Computed values

Calculations on chalcopyrite CuAlSe2 (I-42d) with r2SCAN-L yield a lattice constant a of 5.612 angstrom and a c-axis length of 11.050 angstrom. In the lab, CuAlSe2 (I-42d) shows a = 5.617, c = 10.92 Å (chalcopyrite, 298 K). Calculations on Heusler Ni2VSn (Fm-3m) with DFT-PBEsol yield a lattice constant a of 5.971 angstrom. Measurements on it find a = 6.04 Å (L2_1). Calculations on hcp hafnium (P6_3/mmc) with vdW-DF-cx yield a lattice constant a of 3.159 angstrom and a c-axis length of 4.999 angstrom. In experiments on it, a = 3.195, c = 5.055 Å (hcp). With optB88-vdW, we obtain for Pb5S2I6 (C2/m) a lattice constant a of 14.525 angstrom, a b-axis length of 4.474 angstrom, a c-axis length of 14.790 angstrom and an angle β between lattice vectors a and c of 98.00 °. In experiments on it, a = 14.338, b = 4.437, c = 14.552 Å (single crystal, single-crystal X-ray diffraction, on the paper's own axes). With AM05, we obtain for NASICON-type RbTi2P3O12 a lattice constant a of 8.386 angstrom and a c-axis length of 23.599 angstrom. As measured, it has a = 8.29, c = 23.53 Å (295 K, diffraction). With HSEsol, we obtain for CuHo2BaO5 (Pnma) a lattice constant a of 11.980 angstrom, a b-axis length of 5.575 angstrom and a c-axis length of 7.033 angstrom. In experiments on it, a = 12.182, b = 5.663, c = 7.134 Å (diffraction, on the paper's own axes). With optB88-vdW, we obtain for MnP-type iridium monosilicide (Pnma) a lattice constant a of 5.549 angstrom, a b-axis length of 3.405 angstrom and a c-axis length of 6.207 angstrom. In the lab, IrSi (Pnma) shows a = 5.558, b = 3.211, c = 6.273 Å (diffraction, on the paper's own axes). Calculations on chalcopyrite cadmium silicon arsenide with r2SCAN+D3 yield a lattice constant a of 5.889 angstrom and a c-axis length of 10.869 angstrom. In experiments on CdSiAs2 (I-42d), a = 5.884, c = 10.882 Å (chalcopyrite, 298 K). With LAK, we obtain for lanthanum tritelluride (Cmcm) a lattice constant a of 4.505 angstrom, a b-axis length of 27.965 angstrom and a c-axis length of 4.467 angstrom. Experimentally, it has a = 4.392, b = 26.245, c = 4.417 Å (powder XRD, on the paper's own axes). Calculations on orthorhombic yttrium orthoferrite with DFT-r2SCAN yield a lattice constant a of 5.601 angstrom, a b-axis length of 7.600 angstrom and a c-axis length of 5.269 angstrom. Experiment gives YFeO3 (Pnma) a = 5.603, b = 7.641, c = 5.296 Å (powder XRD, on the paper's own axes). With DFT-PBEsol, we obtain for hcp zinc (P6_3/mmc) a lattice constant a of 2.615 angstrom and a c-axis length of 4.769 angstrom. Experiment gives it a = 2.665, c = 4.947 Å (hcp, 298 K). Calculations on WNa3O4Cl (P4/nmm) with SCAN yield a lattice constant a of 7.419 angstrom and a c-axis length of 5.271 angstrom. As measured, WNa3O4Cl (P4/nmm) has a = 7.518, c = 5.36 Å (293 K, diffraction). With BEEF-vdW, we obtain for Bi2Cs3I6Cl3 (P-3m1) a lattice constant a of 8.526 angstrom and a c-axis length of 10.404 angstrom. Experiment gives it a = 8.244, c = 10.034 Å (trigonal layered <111> halide perovskite, 300 K, synchrotron powder XRD refinement). With DFT-HSE06, we obtain for tetragonal bismuth oxychloride (P4/nmm) a lattice constant a of 3.869 angstrom and a c-axis length of 7.963 angstrom. In the lab, BiOCl (P4/nmm) shows a = 3.886 Å (powder). With DFT-HSE06, we obtain for chalcopyrite zinc germanium phosphide (I-42d) a lattice constant a of 5.469 angstrom and a c-axis length of 10.752 angstrom. Experiment gives ZnGeP2 (I-42d) a = 5.465, c = 10.771 Å (chalcopyrite, 298 K). With PBE+D3, we obtain for double perovskite WCaSr2O6 (P2_1/c) a lattice constant a of 5.755 angstrom, a b-axis length of 5.887 angstrom, a c-axis length of 10.024 angstrom and an angle β between lattice vectors a and c of 125.18 °. As measured, it has a = 5.77, b = 5.854 Å (powder X-ray diffraction, on the paper's own axes).